DFT results

Compound	Symmetry	Method	Volume per atom [Å3/atom]	experiment
Hf2KLaS6	C2/m	r2SCAN meta-GGA	30.1	-
NiTaW	P4/nmm	DFT (PBE)	15.1	-
AlSeCl7	P3	r²SCAN+rVV10	29.5	AlSeCl7 (P1): volume = 28.02 Å³/atom (diffraction)
CdCo4Mn	F-43m	r2SCAN meta-GGA	13.0	-
LuO8Ta2Y	C2	r2SCAN meta-GGA	12.1	-
B3NiTi3	Cmcm	r2SCAN meta-GGA	10.5	-
CdPtSr5Tl	Fmmm	r2SCAN meta-GGA	35.8	-
(NH4)2(Br2)Br2	Cmce	r²SCAN+rVV10	16.6	-
CCl5F3Ti	P-1	r²SCAN+rVV10	20.3	-
Fe4N7Zn4	F-43m	r2SCAN meta-GGA	12.2	-
trizinc diarsenide (Zn3As2)	P42/nmc	HSE06 hybrid DFT	20.6	Zn3As2 (Pn-3m): volume = 19.61 Å³/atom (diffraction)
F6InKRb2	R3	r2SCAN meta-GGA	20.0	F6InKRb2 (Fm-3m): volume = 18.78 Å³/atom (298 K, diffraction)
Be4FeLu	P-6m2	r2SCAN meta-GGA	11.8	-
Li2MnO4Sn	I-4m2	r²SCAN+U	10.4	-
BaMn2O6Pb	P63mc	r2SCAN meta-GGA	12.4	-
LiMoO6Ta	P-421m	r2SCAN meta-GGA	11.4	-
ZrP2S6	R3	r2SCAN meta-GGA	25.2	-
Cr6Cs4S7	Amm2	r²SCAN+rVV10	26.5	-
BeCs2CuF6	R-3m	r2SCAN meta-GGA	22.0	-
Co5Se4	P4mm	r2SCAN meta-GGA	17.8	-
LiMnWCl6	P312	r²SCAN+U	21.5	-
AsGeLi2	R-3m	r2SCAN meta-GGA	18.6	-
Ir3La2Si2	Amm2	DFT (PBE)	20.3	-
glaserite-type O8Rb3V2Y	-	r2SCAN meta-GGA	17.5	-
NaCl-type caesium iodide	-	r2SCAN meta-GGA	59.0	CsI (Pm-3m): volume = 47.62 Å³/atom (diffraction)
lithium barium orthophosphate (LiBaPO4)	P63	DFT (PBE)	14.5	-
C3Cs2O7	P21	r2SCAN meta-GGA	18.9	-
Ag2F6V	P-1	r²SCAN+U	13.8	-
Na2O6TeTi	R3	r2SCAN meta-GGA	12.4	-
AsC6F9Sb2	P1	r²SCAN+rVV10	13.4	-
BaPtAs	P213	r²SCAN+rVV10	25.4	-
H3LaPt	Cmcm	r2SCAN meta-GGA	12.0	-